{"formula": "TaNbO5", "sg": "Cmcm", "xc": "r2SCAN meta-GGA", "V/N [Å³ per atom]": 18.8}
{"formula": "simple cubic germanium", "sg": "Pm3̄m", "xc": "PW91", "V/N [Å³ per atom]": 20.6, "expt.": "Ge (Fd-3m): volume = 22.63 Å³/atom (298 K, diffraction)"}
{"formula": "rhombohedral intermetallic MgAg₄Cd₂Sn", "sg": "R3̄m", "case": "[0001] axis strained uniaxially by -1.5%", "xc": "DFT (PBE)", "V/N [Å³ per atom]": 19.9}
{"formula": "trigonal Ti₃Nb₃Al₂C₄ (titanium niobium aluminum carbide)", "sg": "P3̄m1", "xc": "r2SCAN meta-GGA", "V/N [Å³ per atom]": 13.1}
{"formula": "rhombohedral SnZnO₂ (tin zinc oxide)", "sg": "R3̄m", "xc": "DFT (PBEsol)", "V/N [Å³ per atom]": 12.4}
{"formula": "cubic intermetallic LaBi₃", "sg": "Pm3̄m", "xc": "TPSS", "V/N [Å³ per atom]": 31.1}
{"formula": "trigonal MoSTe", "sg": "P3̄m1", "xc": "rev-vdW-DF2", "V/N [Å³ per atom]": 21.9}
{"formula": "hcp Ag", "sg": "P63/mmc", "case": "-2.4% biaxial strain in the (0001) plane", "xc": "r2SCAN meta-GGA", "V/N [Å³ per atom]": 16.9, "expt.": "unstrained Ag (P63/mmc): volume = 17.81 Å³/atom (diffraction)"}
{"formula": "orthorhombic intermetallic NbTa", "sg": "Cmmm", "xc": "MACE-MPA-0 (machine-learned potential)", "V/N [Å³ per atom]": 18.3}
{"formula": "beta-germanium nitride", "case": "initial space group P63/m", "xc": "revTPSS", "V/N [Å³ per atom]": 12.8}
{"formula": "orthorhombic SrPbZr₂O₆ (strontium lead zirconium oxide)", "sg": "Pmm2", "case": "[010] axis strained uniaxially by +1.5%", "xc": "SevenNet-l3i5 (machine-learned potential)", "V/N [Å³ per atom]": 15.2}
{"formula": "rhombohedral Cu₂ScAl₃O₈ (copper scandium aluminum oxide)", "sg": "R3̄m", "xc": "MACE-MPA-0 (machine-learned potential)", "V/N [Å³ per atom]": 10.3}